{"formula": "rutile SnO2", "sg": "#136", "case": "initial structure: Imma", "experiment": "volume 11.97 Å³/atom (diffraction)", "xc": "r2SCAN", "cell volume per atom [Å³/atom]": 12.1}
{"formula": "ordered CuGa0.5Al0.5O2", "sg": "#164", "case": "+0.5% [11-20] uniaxial strain", "xc": "PBEsol", "elastic strain energy [meV atom⁻¹]": 0.157, "uniaxial stress (tension positive) [GPa]": 1.159}
{"formula": "Cu2InAlO4", "sg": "P-3m1", "xc": "r2SCAN", "computed direct band gap [eV]": 1.827}
{"formula": "In2Al2NAs3", "sg": "Pm", "case": "-2.4% uniaxial strain along [100]", "xc": "LDA", "cell volume per atom [Å³/atom]": 20.5}
{"formula": "Na3AsS4", "sg": "P-43m", "xc": "PBEsol", "static dielectric constant": 3.2}
{"formula": "CoRuMo2", "sg": "#156", "xc": "MACE-MPA-0 (machine-learned potential)", "formation energy per atom [eV atom⁻¹]": 0.20}
{"formula": "fcc W", "xc": "PBE", "remark": "doubtful: the cell is unstable against strain in DFT", "c11 [GPa]": 71.63, "c12 [GPa]": 388.7, "c44 [GPa]": -136.8}
{"formula": "ordered MgSe0.75S0.25", "sg": "#221", "xc": "PBE", "cell volume per atom [Å³/atom]": 20.1}
{"formula": "Nb2CN", "sg": "#156", "case": "-3% [1-100] uniaxial strain", "xc": "PET-OMat-S (machine-learned potential)", "cell volume per atom [Å³/atom]": 13.9}
{"formula": "GaRbO2", "sg": "#227", "case": "biaxially strained by +2% in the (001) plane", "xc": "PBEsol", "elastic strain energy [meV atom⁻¹]": 1.727}
{"formula": "Ga2InYO6", "sg": "#146", "xc": "MACE-MPA-0 (machine-learned potential)", "bulk modulus B [GPa]": 138}
{"formula": "GaCdCuO3", "sg": "#156", "xc": "r2SCAN", "cell volume per atom [Å³/atom]": 11.1}
{"formula": "Sc2InGaSe6", "sg": "R3", "case": "+1% biaxial strain in the (0001) plane", "xc": "SevenNet-0 (machine-learned potential)", "cell volume per atom [Å³/atom]": 24.9}
{"formula": "BaCs4Br6", "sg": "#167", "case": "+2.4% [11-20] uniaxial strain", "xc": "PET-MAD-S 1.6 (machine-learned potential)", "elastic strain energy [meV atom⁻¹]": 0.761, "uniaxial stress (tension positive) [GPa]": 0.242}
{"formula": "ordered MoS0.25Se1.75", "sg": "#156", "xc": "GLLB-SC", "electron effective mass m* [m_e]": 0.61}
{"formula": "NiLiF4", "sg": "#65", "xc": "PBE+U", "net spin moment [μB per atom]": 0.50}
{"formula": "VCuCl2F", "sg": "P2/m", "xc": "PBEsol", "net spin moment [μB per atom]": 0.00}
{"formula": "ordered InGa0.5Al0.5O3", "sg": "#187", "case": "biaxially strained by +0.5% in the (0001) plane", "xc": "PBEsol", "length of lattice vector a [Å]": 3.310, "lattice parameter c [Å]": 11.93, "theoretical density [g/cm³]": 6.197, "mean nearest-neighbor separation [Å]": 1.965, "minimum distance from In to its nearest neighbors [Å]": 2.186, "largest In–ligand distance in the first coordination shell [Å]": 2.187}
{"formula": "cubic double perovskite WZnSr2O6", "case": "pressurized to 8 GPa", "xc": "PET-OMat-S (machine-learned potential)", "frequency of the lowest Γ-point optical mode (negative values denote imaginary frequencies) [cm⁻¹]": -149.3}
{"formula": "SnAuAg2", "sg": "#156", "case": "biaxially strained by +0.5% in the (0001) plane", "xc": "vdW-DF-cx", "mean carrier speed at the Fermi energy [10⁵ m/s]": 11.35, "elastic strain energy [meV atom⁻¹]": 0.524, "average in-plane stress (tensile positive) [GPa]": 0.607}
{"formula": "NbCrS4", "sg": "#65", "case": "FM ordering", "xc": "r2SCAN", "net spin moment [μB per atom]": 0.46}
{"formula": "wurtzite BeTe", "sg": "P63mc", "experiment": "BeTe (zinc blende, F-43m): band gap 2.8 eV (300 K, indirect, optical reflection)", "xc": "PBE", "remark": "doubtful: the cell isn't fully relaxed", "computed energy band gap [eV]": 2.80}
{"formula": "V3Mg2O8", "sg": "#159", "xc": "r2SCAN", "maximum spin magnetic moment on a single atom [μ_B]": 1.010}
{"formula": "ordered SrHf0.5Zr0.5N2", "sg": "#12", "case": "+3% [100] uniaxial strain", "xc": "vdW-DF-C09", "elastic strain energy [meV atom⁻¹]": 12.69, "uniaxial stress (tension positive) [GPa]": 9.505}